DFT results

| Crystal | Symmetry | Case | lab value | Method | Remark | Result |
|---|---|---|---|---|---|---|
| Mn₃B₂TiO₈ | Pmc2₁ | - | - | r2SCAN meta-GGA | - | largest atomic spin magnetic moment 4.560 μB |
| GaAl₅As₆ | Cm | -1% strain applied along the [100] axis | - | DFT (PBE) | - | theoretical bandgap energy 1.12 eV |
| CdSc2O4 | Fd-3m | on the lattice of CdGa2O4 | - | DFT (PBEsol) | - | lowest zone-centre optic mode frequency (negative when imaginary) 74.63 cm-1 |
| L12 Ag₃Au | Pm3̄m | - | - | EAM (force field) | without LO-TO splitting | ω_max(Γ) 172 cm-1 |
| WMo₃S₆Se₂ | Pm | - | - | GFN1-xTB (tight binding) | doubtful: it relaxed to a cell whose proportions differ from the given one's by over 8% | hole effective mass mh* harmonically averaged over directions 0.970 m0; shear modulus (VRH average) 27.56 GPa; E_VRH 70.58 GPa; polycrystalline Poisson's ratio ν (Hill average) 0.281 |
| ZrNi2 | Fd-3m | - | - | PET-MAD-S 1.6 (machine-learned potential) | without LO-TO splitting | ω_max(Γ) 311 cm-1 |
| MnCo7 | Cmm2 | - | - | PET-OMat-S (machine-learned potential) | - | shear modulus (VRH average) 93.95 GPa; E_VRH 214.6 GPa; polycrystalline Poisson's ratio ν (Hill average) 0.142; vL (polycrystal) 5.026 km/s; polycrystalline transverse sound velocity 3.245 km/s; elastic-constant Debye temperature TD 478.6 K |
| Hf₅CN₄ | R3̄m | (0001) biaxial strain, ε = +1.5% | - | DFT (PBE) | - | theoretical bandgap energy 0.00 eV |
| ZrSeS | P3m1 | - | - | vdW-DF2 | - | average electron effective mass 0.78 m0 |
| ordered W₀.₇₅Mo₀.₂₅Se₃ | P4 | - | - | r2SCAN meta-GGA | - | volume 30.0 Å3/atom |
| K2VO3 | Cmcm | - | - | PBE+U | - | cell parameter a 10.11 Å; unit-cell parameter b 7.021 Å; unit-cell parameter c 5.504 Å |
| ZrNbMo₂ | P2/m | - | - | DFT (PBE) | - | density of states within about 0.2 eV of the Fermi energy 1.043 states/eV per atom |
| cubic SrTiO₃ | Pm3̄m | - | volume = 11.85 Å³/atom (diffraction) | r2SCAN meta-GGA | - | volume 12.0 Å3/atom |
| Ni₃AuSn₂ | P3̄m1 | - | - | MACE-MPA-0 (machine-learned potential) | - | formation energy from the elements -0.13 eV/atom |
| Sc₂GeSiO₇ | C2/m | C2/m ordering, 0% unlike pairs | - | DFT (PBEsol) | - | formation energy from the elements -2.95 eV/atom |
| Al₂InN₃ | P3̄m1 | (0001) biaxial strain, ε = +2% | - | DFT (PBE) | - | volume 10.3 Å3/atom |
| Ti2N2O | Cmc21 | - | - | MACE-MPA-0 (machine-learned potential) | - | shear modulus (VRH average) 25.73 GPa; E_VRH 68.73 GPa; polycrystalline Poisson's ratio ν (Hill average) 0.336; vL (polycrystal) 6.146 km/s; polycrystalline transverse sound velocity 3.057 km/s; elastic-constant Debye temperature TD 398.3 K |
| Zr₆TiN₇ | R3̄m | +1.5% biaxial (0001) strain at constant perpendicular cell length | - | PET-OMat-S (machine-learned potential) | - | ΔE vs. the undeformed cell 8.717 meV per atom; average in-plane stress (tensile positive) 7.663 GPa |
| C | Fd3̄m | -1.5% strain applied along the [110] axis | unstrained C (Fd-3m): volume = 5.67 Å³/atom (323 K, diffraction) | r2SCAN meta-GGA | - | volume 5.6 Å3/atom |
| ordered HgS₀.₆Se₀.₄ | R3m | - | - | Stillinger-Weber (force field) | - | lowest zone-centre optic mode frequency (negative when imaginary) 28.75 cm-1 |
| LiSbF₆ | R3̄ | - | - | DFT (PBEsol) | without LO-TO splitting | ω_max(Γ) 636 cm-1 |
| W₃Nb₂ | I4/mmm | - | - | DFT (PBEsol) | - | density of states within about 0.2 eV of the Fermi energy 0.519 states/eV per atom; shear modulus (VRH average) 111.0 GPa; E_VRH 292.1 GPa; elastic modulus C11 445.8 GPa; elastic modulus C12 179.8 GPa; elastic modulus C13 171.2 GPa |
| SnSi₃CGe₃ | Pmm2 | - | - | LDA (VWN) | - | density of states within about 0.2 eV of the Fermi energy 0.129 states/eV per atom |
| PdNi₃Si₄ | Pm | -2% strain applied along the [001] axis | - | DFT (PBEsol) | - | longest Si–neighbour distance in the first coordination sphere 2.773 Å; mean strain normal to the load axis 0.677 % |